Simulation summary

| compound | symmetry | case | expt. | method | result |
|---|---|---|---|---|---|
| C10H4Cl2N4Se4 | P2_1/c, monoclinic | - | - | HSE06+D3 | mean radius of the first coordination shell around the selenium site 1.868 Å |
| Mg2Pd5Ag3Au2 | Cm, monoclinic | P = 7.5 GPa | - | LAK | DOS within ~0.4 eV of EF 0.306 states/eV per atom |
| wurtzite zinc telluride | P6_3mc, hexagonal | - | volume = 27.59 Å³/atom (diffraction) | PBEsol | V/N 28.0 Å³ per atom |
| Ti8NiCd3 | P4/mmm, tetragonal | - | - | r2SCAN | calculated band-gap energy 0.00 eV |